We ran r²SCAN+U+rVV10 on Cs3CdMn2Cl9 (P-3m1) and found that its volume is 27.0 Å³ per atom.
We ran r²SCAN on La6InSn (P4/mmm) and found that its volume is 32.5 Å³ per atom.
We ran r²SCAN on Sr5NpN5 (C2) and found that its volume is 19.4 Å³ per atom.
We ran r²SCAN on AgAu4Zn15 (P4/mmm) and found that its volume is 14.8 Å³ per atom.
We ran r²SCAN+rVV10 on FrAuThTe3 (Cmcm) and found that its volume is 37.1 Å³ per atom.
When ScPtAg (Cmcm) is calculated with r²SCAN, the volume is 17.5 Å³ per atom.
We ran r²SCAN+U+rVV10 on Cs2CaMnCl6 (Fm-3m) and found that its volume is 28.5 Å³ per atom.
When Ta3Mo2B6 (Cmmm) is calculated with r²SCAN, the volume is 10.3 Å³ per atom.
When Ca3Ru (Pnma) is calculated with r²SCAN, the volume is 28.7 Å³ per atom.
When BaCo2Sn4O11 (C2/c) is calculated with r²SCAN+U, the volume is 12.6 Å³ per atom.
When KTlZnF6 (P-31c) is calculated with r²SCAN, the volume is 17.0 Å³ per atom.
We ran r²SCAN on LaCo6Si6 (P6/mmm) and found that its volume is 12.6 Å³ per atom.
We ran r²SCAN+rVV10 on Ba(H2S)(SH)2 (Pmc21) and found that its volume is 18.8 Å³ per atom.
We ran r²SCAN on CaTeO4 (P21/c) and found that its volume is 12.9 Å³ per atom. Experiment gives CaTeO4 (Pna21) a volume of 16.87 Å³/atom (293 K, diffraction).
When Pt2Zn (C2/m) is calculated with r²SCAN, the volume is 14.7 Å³ per atom.
When Cs3Pb2I5Cl2 (I4/mmm) is calculated with r²SCAN+rVV10, the volume is 48.4 Å³ per atom.
We ran r²SCAN+rVV10 on RbBa2USe5 (Immm) and found that its volume is 35.8 Å³ per atom.
When Ba2MgAl (Cmcm) is calculated with r²SCAN, the volume is 36.9 Å³ per atom.
We ran r²SCAN on Li2Al2Si4O11(OH)2·H2O (P1) and found that its volume is 11.2 Å³ per atom.
We ran r²SCAN+U on FeAsO4 (Imma) and found that its volume is 13.3 Å³ per atom. Experiment gives it a volume of 13.14 Å³/atom (293 K, diffraction).
We ran r²SCAN on Ta2MnCoIr2Zn2 (P-4m2) and found that its volume is 14.4 Å³ per atom.
We ran r²SCAN+U on ZnCr2SnO6 (R3) and found that its volume is 10.5 Å³ per atom.
We ran r²SCAN on W3Rh5 (Cmmm) and found that its volume is 14.4 Å³ per atom.
When GeSbTe (Pnna) is calculated with r²SCAN+rVV10, the volume is 32.4 Å³ per atom.
When TlAg3Cl2F6 (C2/m) is calculated with r²SCAN, the volume is 17.4 Å³ per atom.
When KV2SbO8 (Pnma) is calculated with r²SCAN, the volume is 14.7 Å³ per atom.
We ran r²SCAN on CaMgAl3 (I-4m2) and found that its volume is 22.2 Å³ per atom.
We ran r²SCAN on Li2MnUSe4 (P2/m) and found that its volume is 22.0 Å³ per atom.
When BaMgSe2 (Cmcm) is calculated with r²SCAN+rVV10, the volume is 29.4 Å³ per atom.
We ran r²SCAN on Hf3Co2Pd2As4 (Pm) and found that its volume is 16.8 Å³ per atom.
We ran r²SCAN on SrMgF4 (P21) and found that its volume is 13.2 Å³ per atom. As measured, it has a volume of 13.20 Å³/atom (150 K, diffraction).
When K6Mn3Br14 (P3) is calculated with r²SCAN+U+rVV10, the volume is 33.1 Å³ per atom.